DFT (PBE) predicts that Sc3BiO6 in R3 has a computed minimum vertical band gap of 3.076 eV. MACE-MPA-0 (machine-learned potential) gives Y2SiO5 in Cmcm a V/N of 13.7 Å^3/atom. In experiments on Y2SiO5 (C2/c), the volume is 13.32 Å³/atom (diffraction).